Q: What does rev-vdW-DF2 give for ordered W0.5Mo0.5O3 (No. 31) (+2% (010) biaxial strain, out-of-plane dimension fixed)?
A: The harmonic mean of the directional hole effective masses is 2.029 m_e, the E(ε) − E(0) is 8.914 meV/atom and the average in-plane normal stress (+ tensile, − compressive) is 5.683 GPa.

Task: estimate the GLLB-SC result for Cd2Ca2SbAsI2 (No. 42) (+3.6% shear deformation between [001] and [100]).
Answer: calculated lowest direct bandgap 2.461 eV

Q: What does DFT (PBE) give for ordered Ga0.4Al0.6Sb (No. 8) (under biaxial strain of -4.5% in the (001) plane)?
A: The calculated lowest direct bandgap is 0.741 eV.

Q: What does DFT (PBE) give for NbPb2ScO6 (No. 25) (+4.5% shear deformation between [010] and [001]) (remark: doubtful: the cells may differ in a second way, such as a distortion that only some of them made, so their differences needn't come from the stated change)?
A: The calculated lowest direct bandgap is 2.458 eV.
In experiments on unstrained NbPb2ScO6 (alloy, Pm-3m), the band gap is 3.2 eV (optical absorption edge).

Task: estimate the DFT (PBE) result for ordered Sc0.75Ga0.25N (No. 166).
Answer: effective mass of electrons 0.35 m_e

Task: estimate the DFT (PBEsol) result for an ultrathin sheet of ordered InTe0.5Se0.5.
Answer: calculated lowest direct bandgap 1.156 eV

Task: estimate the SCAN result for NiPtFe (No. 156) (in the FeCoNi lattice).
Answer: magnetic moment 1.2 μB per atom

Q: What does DFT (PBEsol) give for AlInScN3 (No. 107) (+1.5% (001) biaxial strain, out-of-plane dimension fixed)?
A: The average nearest-neighbor distance is 2.075 Å, the shortest N–X distance (X in the first shell) is 2.030 Å and the longest N bond length in the first coordination shell is 2.436 Å.

Q: What does DFT (PBEsol) give for MgInAlO4 (R3m)?
A: The effective mass of electrons is 0.30 m_e.

Task: estimate the PET-OMat-S (machine-learned potential) result for an ultrathin sheet of ordered Zr0.5Ti0.5Te2 (biaxial in-plane strain ε = -1.2%).
Answer: E(ε) − E(0) 2.106 meV/atom and avg. in-plane σ2D (tension > 0) -0.667 N/m

Task: estimate the MACE-MPA-0 (machine-learned potential) result for ScLuSi2O7 (No. 5) (under biaxial strain of +2.4% in the (100) plane).
Answer: E(ε) − E(0) 10.20 meV/atom and average in-plane normal stress (+ tensile, − compressive) 5.540 GPa

Q: What does WC give for NbTa2ZrN4 (No. 65)?
A: The DOS within ~0.2 eV of EF is 0.385 states/eV per atom.

Task: estimate the MACE-MPA-0 (machine-learned potential) result for Al2AsSb (P-4m2) (on the lattice of Ga2AsSb).
Answer: lowest optical-branch frequency at the BZ center (negative for an imaginary mode) 82.84 1/cm

Q: What does optB86b-vdW give for ordered MoSe1.25Te0.75 (No. 156) (remark: doubtful: the gap is so narrow that the bands may be inverted)?
A: The effective mass of electrons is 0.56 m_e.

Q: What does PET-OMat-S (machine-learned potential) give for Ga2CS (No. 156)?
A: The G_VRH is 49.47 GPa, the VRH Young's modulus is 122.0 GPa, the single-crystal elastic constant C11 is 196.4 GPa, the single-crystal elastic constant C12 is 53.45 GPa, the single-crystal elastic constant C13 is 24.26 GPa and the single-crystal elastic constant C33 is 118.3 GPa.

Q: What does DFT (PBE) give for ZrHf4CN4 (No. 160) (uniaxial [1-100] strain of -1.2%)?
A: The ⟨ε⊥⟩ is 0.323 %.

Task: estimate the r2SCAN meta-GGA result for PtSSe (No. 8) (Cm-type ordering).
Answer: DOS within ~0.4 eV of EF 0.145 states/eV per atom

Task: estimate the DFT (PBEsol) result for BaSrRu2O6 (Fm-3m) (-1.5% biaxial strain in the (111) plane, other dimensions held).
Answer: magnetic moment 0.3 μB per atom

Q: What does DFT (PBE) give for Sn2LaKO6 (No. 123)?
A: The formation energy per atom is -2.1 eV/atom.

Q: What does rev-vdW-DF2 give for NiBNP (No. 187)?
A: The atomic volume is 14 Å³/atom.

Q: What does PET-MAD-S 1.6 (machine-learned potential) give for GeGa2Te4 (No. 119)?
A: The atomic volume is 28 Å³/atom.

Q: What does GW (G0W0 from PBE) give for ordered Ge0.25Si0.75 (No. 31)?
A: The calculated lowest direct bandgap is 1.092 eV.

Q: What does RPBE give for LaYTa2O8 (C2)?
A: The harmonic mean of the directional hole effective masses is 2.101 m_e.

Task: estimate the DFT (PBEsol) result for ordered Sc0.5In0.5N (No. 123).
Answer: bulk modulus B 194 GPa

Task: estimate the Stillinger-Weber (force field) result for an ultrathin sheet of MoSSe (biaxial in-plane strain ε = +3%).
Answer: E(ε) − E(0) 20.11 meV/atom and avg. in-plane σ2D (tension > 0) 3.333 N/m

Q: What does DFT (PBEsol) give for Cd2PF (No. 166) (pressurized to 2.5 GPa)?
A: The density ρ is 7.260 g cm⁻³, the average nearest-neighbor distance is 2.700 Å, the shortest F–X distance (X in the first shell) is 2.694 Å, the longest F bond length in the first coordination shell is 2.694 Å and the ΔV/V is -10.77 %.

Q: What does DFT (PBE) give for ordered In0.5Ga1.5O3 (No. 8) (under biaxial strain of +1.2% in the (100) plane)?
A: The effective mass of electrons is 0.18 m_e.

Q: What does PET-OMat-S (machine-learned potential) give for Fe4HfY (No. 216)?
A: The formation energy per atom is -0.1 eV/atom.

Q: What does PET-MAD-S 1.6 (machine-learned potential) give for Y2AuCuSb4 (P-4m2) (+3% biaxial strain in the (001) plane, other dimensions held)?
A: The E(ε) − E(0) is 21.47 meV/atom and the average in-plane normal stress (+ tensile, − compressive) is 4.543 GPa.

Q: What does LAK give for FeCr3Si4 (No. 146) (remark: doubtful)?
A: The highest spin moment of any atom is 1.648 μ_B.

Q: What does mBJ give for ordered MgSn0.5Ge0.5O2 (No. 8)?
A: The calculated E_gap is 2.1 eV.

Q: What does r2SCAN meta-GGA give for ordered Mg0.25Zn0.75O (No. 156) (under biaxial strain of +1.6% in the (0001) plane)?
A: The atomic volume is 12 Å³/atom.